Computed values

Q: What does r²SCAN give for VNbO4 [I4_1md, #109] (spin-unpolarized) (remark: doubtful: it includes the strain energy of another functional's geometry)?
A: The total energy referenced to the ferromagnetically initialised calculation is 740.0 meV per V atom.

Task: estimate the GGA-PBE result for Ag2S [Cmcm].
Answer: average volume per atom 21 Å³ per atom
Measurements on Ag2S (P21/c) find a volume of 18.93 Å³/atom (diffraction).

Q: What does CHGNet 0.3.0 (machine-learned potential) give for barium yttrium tantalate (Ba2YTaO6) [P4/mmm, #123] (+1% uniaxial strain parallel to [110])?
A: The average volume per atom is 16 Å³ per atom.

Task: estimate the GGA-PBEsol result for NbTaO4 [Pmn21].
Answer: electronic density of states near the Fermi level (within about 0.4 eV) 0.425 states/eV per atom

Q: What does GGA-PBEsol give for CdCoO2 [P-4m2, #115] (-1% uniaxial strain parallel to [110])?
A: The lattice parameter along the a axis is 3.331 angstrom, the lattice parameter c is 4.842 angstrom, the mass per unit volume is 6.284 g/cm³, the avg. NN distance rNN is 1.997 angstrom, the smallest first-neighbour distance of cadmium is 2.211 angstrom and the longest Cd–neighbour distance in the first coordination sphere is 2.211 angstrom.

Q: What does GGA-PBE give for HfZrNbN3 [P3m1, #156] (+4.5% uniaxial strain parallel to [0001])?
A: The average volume per atom is 12 Å³ per atom.

Q: What does r²SCAN give for bct tin [I4/mmm, #139] (biaxially strained by +2.4% in the (110) plane)?
A: The εzz (z normal to the (110) plane) is -3.184 %.

Task: estimate the GGA-PBE result for Ga2TaNbN4 [P-6m2] (P-6m2 order with 20% unlike pairs).
Answer: energy relative to the P-6m2 ordering with 40% unlike pairs 131.6 meV atom⁻¹

Q: What does rVV10 give for CuGeO2 [P4/nmm]?
A: The ΔEf is -0.8 eV atom⁻¹.

Q: What does PW91 give for LuFe2O4 [C2/m, #12] (biaxially strained by -2% in the (001) plane)?
A: The net magnetic moment μ is 0.0 μB per atom.
Experiment gives unstrained LuFe2O4 (charge-ordered layered rhombohedral-derived, R-3m) a saturation moment per atom of 0.4143 μB (magnetisation).

Q: What does r²SCAN give for RbKSe3 [Cmc2_1, #36]?
A: The mass per unit volume is 3.681 g/cm³, the avg. NN distance rNN is 2.787 angstrom, the lattice parameter along the a axis is 7.857 angstrom, the unit cell dimension b is 10.58 angstrom, the lattice parameter c is 7.850 angstrom and the mean distance between the Se site and its first-shell neighbors is 2.387 angstrom.

Task: estimate the r²SCAN result for AgNbO3 [Fd-3m].
Answer: computed bandgap energy 1.3 eV
In experiments on AgNbO3 (phase not stated), the band gap is 2.86 eV.